Simulation summary

| Compound | Space group | System | Functional | Result | expt. |
|---|---|---|---|---|---|
| Ce2RuInO6 | P4/mmm | - | SevenNet-0 (machine-learned potential) | minimum optical phonon frequency ω_min at the Γ point (imaginary modes negative) -264.4 cm⁻¹ | - |
| wurtzite InP | - | - | GFN1-xTB (tight binding) | average volume per atom 26.7 Å³/atom | InP (F-43m): volume 25.03 Å³/atom (diffraction) |
| MoHfCN | P-6 | at 12 GPa | PW91 | DOS within ~0.4 eV of EF 0.309 states/eV per atom | - |
| ZnHg2Te3 | C2 | - | r2SCAN | minimum optical phonon frequency ω_min at the Γ point (imaginary modes negative) 26.29 cm⁻¹ | - |